crystal; symmetry; theory; result; measured
indium sulfide InS; Pnnm; HSE06 hybrid DFT; "calculated smallest direct gap 2.55 eV; calculated Eg^SOC 2.20 eV"; smallest direct gap 2.58 eV (orthorhombic, single crystal, 10 K, optical absorption), band gap 2.07 eV (β, orthorhombic, indirect)
Mg6ZnBe5Si6O24; P1; HSE06 hybrid DFT; calculated smallest direct gap 6.59 eV; -
ilmenite-type MnGeO3; R-3; r2SCAN+U; calculated smallest direct gap 2.68 eV; -
ZnGeN2; P-4m2; r2SCAN meta-GGA; calculated smallest direct gap 1.53 eV; ZnGeN2 (Pna21): band gap 3.2 eV (powder, diffuse reflectance at room temperature)